First-principles data

compound & symmetry & functional & remark & result & observed \\
\hline
Sr2InGaN & P21/m & r2SCAN+rVV10 & - & field gradient Vzz (In) -15.6 ×10²¹ V/m²; field gradient's asymmetry (In) 0.90; quadrupole coupling size (In) 291 MHz; highest NQR line (In) 45.1 MHz; field gradient Vzz (Ga) -14.9 ×10²¹ V/m²; field gradient's asymmetry (Ga) 0.54 & - \\
BaMgAu$_2$Ga$_2$ & P-3m1 & DFT-r2SCAN & - & plasma frequency 5.04 eV; rms Fermi velocity 7.73 ×10⁵ m/s; resistivity times mean free path 16.4 ×10⁻¹⁶ Ω m²; lowest plasma frequency 1.04 eV; highest plasma frequency 6.13 eV; resistivity times mean free path along best axis 11.2 ×10⁻¹⁶ Ω m² & - \\
Ca2ZrSnN4 & P2/m & DFT-r2SCAN & - & electron mass (at 4° from a) 0.25 m_e; electron mass (along b) 0.63 m_e; electron mass (at 4° from the normal to the ab plane) 0.85 m_e & - \\
Sr$_2$CeNpN$_4$ & P2/m & DFT-r2SCAN & - & effective density of valence states at 300 K 2.1e+19 per cm³; distance to the next valence band of its spin 0.17 eV; distance to the valence top of the other spin 1.19 eV & - \\
AuScSnSeS2 & Cmcm & DFT-r2SCAN & - & nearest neighbours (Au–S) 2.35 Å; nearest neighbours (Sc–S) 2.62 Å; nearest neighbours (Sc–Se) 2.66 Å; nearest neighbours (Sn–Se) 2.77 Å & - \\
NaB(OH)$_4$ & P2$_1$/c & r2SCAN+rVV10 shifted to the HSE06 gap & - & onset of direct absorption at 1 per μm 7.54 eV; computed onset above band gap 0.39 eV; onset of direct absorption at 10 per μm 8.23 eV; direct absorption at 589 nm 0.00 per μm; efficiency of an ideal solar cell 0.5 μm thick by direct absorption 0.0 % & - \\
CuSbTe & P2$_1$3 & DFT-r2SCAN & - & states at the Fermi level 0.51 per eV per atom & - \\
VCoB & P-62m & DFT-r2SCAN & metallic, and in good metals electrons carry most of the heat & bulk over shear modulus 1.46; longitudinal sound speed 8.65 km/s; transverse sound speed 5.18 km/s; mean sound speed 5.73 km/s; Debye temperature 807 K; minimum lattice thermal conductivity 2.4 W/(m K) & - \\
Rb$_4$TlBr$_6$ & P4/mnc & r2SCAN+rVV10 & - & states at Fermi level with spin-orbit coupling 0.14 per eV per atom & - \\
Zr2Tc & Cmcm & DFT-r2SCAN & - & reflectance (450 nm) 55 %; reflectance (550 nm) 54 %; reflectance (633 nm) 52 %; reflectance (650 nm) 53 % & - \\
Mg$_3$Zn$_2$As$_4$ & C2/m & DFT-r2SCAN & - & absorption of a small sphere in water (400 to 700 nm) 4.1 μm²/μm³; absorption of a small sphere in water (700 to 1350 nm) 1.9 μm²/μm³ & - \\
Ba$_4$Pd$_3$Zn & Pmm2 & DFT-r2SCAN & metallic, and in good metals electrons carry most of the heat & bulk over shear modulus 2.39; longitudinal sound speed 2.64 km/s; transverse sound speed 1.37 km/s; mean sound speed 1.53 km/s; Debye temperature 144 K; minimum lattice thermal conductivity 0.30 W/(m K) & - \\
Ba$_2$ZnBiP & P2$_1$/m & r2SCAN+rVV10 & - & elastic constant (C44) 26.1 GPa; elastic constant (C55) 12.7 GPa; elastic constant (C66) 16.8 GPa; elastic constant (C15) 3.8 GPa; elastic constant (C25) -1.9 GPa; elastic constant (C35) 2.9 GPa & - \\
pyrite-type CoPS & - & r2SCAN with spin–orbit coupling & - & valence spin splitting 13 meV; conduction spin splitting 10 meV & - \\
Rb$_2$Cr$_2$O$_7$ & P-1 & DFT-r2SCAN & - & volume 17.8 Å³ per atom & volume = 17.71 Å³/atom (293 K, diffraction) \\
FePd14Zn & Amm2 & DFT-HSE06 & - & computed band gap 0.00 eV & - \\
BaB$_2$S$_4$ & Cccm & DFT-r2SCAN & - & mean Bader charge (Ba) 1.55 e; mean Bader charge (B) 1.63 e; mean Bader charge (S) -1.20 e & - \\
HfCoSn & P-62m & DFT-r2SCAN & metallic, and in good metals electrons carry most of the heat & bulk over shear modulus 1.88; longitudinal sound speed 4.72 km/s; transverse sound speed 2.63 km/s; mean sound speed 2.93 km/s; Debye temperature 338 K; minimum lattice thermal conductivity 0.83 W/(m K) & - \\
La5Sn2Se2 & Cmce & r2SCAN+rVV10 & - & electrons per atom (filled shells, Sn 5p) 2.8; band centre from the Fermi level (filled shells, Sn 5p) -1.99 eV; electrons per atom (filled shells, Se 4p) 4.5; band centre from the Fermi level (filled shells, Se 4p) -4.31 eV & - \\
LaCeTaN$_4$ & Cmcm & r2SCAN shifted to the HSE06 gap & - & computed onset above band gap 0.01 eV; onset of direct absorption at 10 per μm 1.69 eV; direct absorption at 589 nm 25 per μm; efficiency of an ideal solar cell 0.5 μm thick by direct absorption 32.9 % & - \\
HfNb2In & P4/mmm & DFT-r2SCAN & - & formation energy -0.09 eV per atom & - \\
Fr$_2$NaEuI$_6$ & Fm-3m & r2SCAN+rVV10 & - & electrons per atom (filled shells, Eu 5d) 1.8; electrons per atom (filled shells, Eu 4f) 6.5; band centre from the Fermi level (filled shells, Eu 4f) -0.93 eV; electrons per atom (filled shells, I 5p) 5.5; band centre from the Fermi level (filled shells, I 5p) -1.11 eV & - \\
Cs4Li2BiSb & P-6m2 & r2SCAN+rVV10 & - & electron effective mass 0.20 electron masses & - \\
C$_6$H$_5$NO$_5$S & P-1 & r2SCAN+rVV10 & - & elastic constant (C45) 2.4 GPa; elastic constant (C46) 5.1 GPa; elastic constant (C56) 2.5 GPa & - \\